First-principles data

At the DFT-PBEsol level, O_i^0 in Zn5Au7La (space group No. 5) (26-atom cell) shows a DOS within ~0.4 eV of E_F of 0.323 states/eV per atom.

According to DFT (LDA), Cd_Mg in ZnPdRhMg (space group No. 216) (1 in 8) has an energy of substitution of 0.93 eV.

Measurements on GeS (orthorhombic (GeS-type, Pnma)) find an ionisation energy of 5.7 eV (photoemission). According to HSE06@PBE, the (11-20) surface of GeS (space group R3m) (9.4 Å film) has an ionization potential (IP) of 4.88 eV.

At the WC level, the In2PdPtBa (1 0 0) surface (space group No. 129) (4.7 Å film) shows a calculated band-gap energy of 0.00 eV.